First-principles data

Calculations on KFeO3 in R-3 with LAK (remark: doubtful: it includes the strain energy of another functional's geometry) yield an energy of formation of -1.49 eV/atom.
Calculations on NbSn in Pm3̄m with optPBE-vdW yield an energy of formation of 0.17 eV/atom.
Calculations on Mg₃VIr₄ in R3̄m with GGA-PBEsol yield an energy of formation of -0.38 eV/atom.
Calculations on Hf₄C₂AsSe in P6̄m2 with SevenNet-0 (machine-learned potential) yield an energy of formation of -1.13 eV/atom.
With PET-MAD-S 1.6 (machine-learned potential), we obtain for IrCuS₄ in P2/m an energy of formation of -0.34 eV/atom.
Calculations on TaTi₅C₄ in P3m1 with GGA-PBEsol yield an energy of formation of -0.71 eV/atom.
Calculations on ThSi2-type YSi₂ in I4₁/amd with HSE06 (remark: doubtful: it includes the strain energy of another functional's geometry) yield an energy of formation of -0.57 eV/atom.
With vdW-DF-C09, we obtain for Ti₃Cu₄SiGe in P6̄ (remark: doubtful: it includes the strain energy of another functional's geometry) an energy of formation of -0.41 eV/atom.
Experiment gives MgSb2O6 (P42/mnm) a formation enthalpy of -1733 kJ/mol (at 298 K, from the Gibbs energy and entropy). Calculations on MgSb2O6 in P-31m with rSCAN yield an energy of formation of -1.98 eV/atom.
Calculations on Li₄H₁₆Sb₃PC₄O₁₂ in P1 with optPBE-vdW (remark: doubtful: it includes the strain energy of another functional's geometry) yield an energy of formation of -1.00 eV/atom.
With GGA-PBEsol, we obtain for Rb₃TaTe₄ in I4̄3m an energy of formation of -0.71 eV/atom.
Calculations on Rb₂GeBr₃Cl₂I in Cm (Cm-type order, 50% pairs of dissimilar atoms) with LDA (remark: doubtful: it includes the strain energy of another functional's geometry) yield an energy of formation of -1.54 eV/atom.
Calculations on C₁₀H₁₀Cl₂CdN₆O₂ in P1̄ with rVV10 yield an energy of formation of -0.34 eV/atom.
Calculations on Cu2HgGeSeTe3 in Cm with HSE06 (remark: doubtful: it includes the strain energy of another functional's geometry) yield an energy of formation of -0.25 eV/atom.
With GGA-PBEsol, we obtain for Ni₄Au₃In₃ in P2/m an energy of formation of -0.08 eV/atom.
Calculations on ZrSc₂Pt₃Zn₃ in Amm2 with PET-OMAD-S (machine-learned potential) yield an energy of formation of -0.88 eV/atom.
Calculations on CsNa₂As in Fm3̄m with MACE-MPA-0 (machine-learned potential) yield an energy of formation of -0.28 eV/atom.
With GGA-PBEsol, we obtain for TaCoSi in Cmcm an energy of formation of -0.71 eV/atom.
With r²SCAN, we obtain for Ni₆ZnPb in P6̄m2 an energy of formation of 0.06 eV/atom.
Calculations on TaAlSi in P3112 with RPA@r²SCAN yield an energy of formation of -0.34 eV/atom.
Calculations on IrNiCuAl in P4mm with rev-vdW-DF2 (remark: doubtful: it includes the strain energy of another functional's geometry) yield an energy of formation of -0.18 eV/atom.
With GGA-PBEsol, we obtain for Zr2Au4Cd3 in P-3m1 an energy of formation of -0.39 eV/atom.
Calculations on Y4Ag3Zn in P4/mmm with WC (remark: doubtful: it includes the strain energy of another functional's geometry) yield an energy of formation of -0.36 eV/atom.
Calculations on Cd₂GeSe₄ in I4̄ with MS1 (remark: doubtful: it includes the strain energy of another functional's geometry) yield an energy of formation of -0.46 eV/atom.